First-principles data

MgZnO2 (P3m1) (-1% biaxial strain in the (0001) plane) was studied in HSE06@PBE, where its calculated energy gap equals 3.60 eV. In experiments on Mg0.5Zn0.5O (alloy), the band gap is 4.5 eV (film).
ScInN2 (P4/mmm) was studied in PET-OMat-S (machine-learned potential) (remark: without LO-TO splitting), where its highest-frequency Γ mode without LO–TO splitting equals 499 1/cm.
Within DFT (PBEsol), NaMgAs (P4/nmm) (under biaxial strain of +1% in the (001) plane) is found to have a V/N of 23.0 Å³ per atom. In experiments on unstrained NaMgAs (P4/nmm), the volume is 23.18 Å³/atom (diffraction).
Within optB88-vdW, CsLi3F4 (Pm-3m) (remark: doubtful: the cell and its end members may not have kept one structure) is found to have a mixing enthalpy with respect to Fm-3m LiF and Fm-3m CsF of 631.6 meV per atom.